formula & symmetry & system & measured & theory & remark & V/N [Å3/atom] \\
\hline
rock-salt HfC & Fm-3m & - & - & PBE & - & 12.5 \\
PbZrCl$_6$ & Pmma, no. 51 & - & - & optB88-vdW & - & 27.9 \\
hafnium orthosilicate & P6$_3$mc, no. 186 & - & HfSiO4 (I41/amd): volume 10.73 Å³/atom (diffraction) & PBEsol & - & 23.4 \\
AlB2-type TaB2 & P6/mmm & - & volume 8.90 Å³/atom (diffraction) & PBEsol & - & 9.1 \\
InGaAsSb & P3m1, no. 156 & - & - & PBE & - & 30.3 \\
CsCl-type ScAg & - & - & volume 19.86 Å³/atom (diffraction) & PBE & - & 20.3 \\
In$_3$PAsSb & Cm, no. 8 & +1.5% biaxial strain in the (001) plane & - & PET-MAD-S 1.6 (machine-learned potential) & - & 29.9 \\
CdMg$_4$S$_4$Te & R3m, no. 160 & +2% biaxial strain in the (0001) plane & - & PBE & - & 26.1 \\
face-centered cubic palladium & - & at 10 GPa & Pd (Fm-3m) at ambient pressure: volume 14.71 Å³/atom (diffraction) & PBE & - & 14.5 \\
Li$_3$Ni$_3$AgO$_8$ & R-3m, no. 166 & at 5 GPa & - & PBEsol & - & 8.9 \\
stannite Cu$_2$HgSnSe$_4$ & - & - & volume 24.25 Å³/atom (diffraction) & MACE-MPA-0 (machine-learned potential) & - & 25.5 \\
HgZnSTe & P3m1, no. 156 & - & - & Stillinger-Weber (force field) & - & 26.7 \\
silicon dioxide & P6$_2$22, no. 180 & at 5 GPa & SiO2 (P6222) at ambient pressure: volume 13.23 Å³/atom (diffraction) & non-SCC DFTB (tight binding) & - & 12.6 \\
YCd$_4$PO$_4$ & P4/mmm, no. 123 & +1.6% biaxial strain in the (001) plane & - & r2SCAN & - & 16.8 \\
SnSi$_4$CGe$_4$ & R3m, no. 160 & - & - & LAK & - & 21.3 \\
Ga$_3$AlAs$_2$Bi$_2$ & Cm, no. 8 & - & - & r2SCAN & - & 27.1 \\
InGa$_4$AlSb$_6$ & R3, no. 146 & - & - & PBEsol & - & 29.6 \\
SnSi$_3$C$_2$Ge$_2$ & P3m1, no. 156 & -2% biaxial strain in the (0001) plane & - & PET-MAD-S 1.6 (machine-learned potential) & - & 16.4 \\
SiSn & Pmma & - & - & LDA & - & 26.0 \\
InBiS2 & P-6m2 & at 1.5 GPa & - & PBEsol & - & 26.6 \\
Hf$_3$N$_2$O$_3$ & Cmcm, no. 63 & - & - & optB88-vdW & - & 14.1 \\
HfTa2C3 & C2/m & +3% uniaxial strain along [010] & - & PBE & - & 11.8 \\
RuW$_2$NbO$_8$ & Cmmm, no. 65 & +1.5% uniaxial strain along [001] & - & PET-OMAD-S (machine-learned potential) & - & 11.1 \\
IrNiSi & F-43m & - & - & r2SCAN & - & 13.9 \\
Al$_2$TaNbO$_8$ & Cm, no. 8 & -2.4% biaxial strain in the (010) plane & - & PBE & - & 11.7 \\
ZrCrN2 & P-6m2 & - & - & PBE & - & 10.3 \\
ε-vanadium oxyphosphate & Cc, no. 9 & - & VPO5 (Pnma): volume 11.87 Å³/atom (diffraction) & PET-OMat-S+D3(BJ) (machine-learned potential) & - & 11.9 \\
ZrMoRu2N2 & P4mm & at 8 GPa & - & MACE-MPA-0 (machine-learned potential) & doubtful: it relaxed to a cell whose proportions differ from the given one's by over 8% & 12.5 \\
Ti$_5$Nb & Pmmm, no. 47 & -1.2% biaxial strain in the (010) plane & - & optB88-vdW & - & 17.3 \\
WNiSi$_4$ & C2/m, no. 12 & - & - & PET-OMat-S (machine-learned potential) & - & 14.4 \\
Rh$_2$CuAl$_5$ & Pm, no. 6 & - & - & PBE & - & 14.4 \\
Co$_5$NiSi$_3$ & Amm2, no. 38 & - & - & MACE-MPA-0 (machine-learned potential) & - & 11.2 \\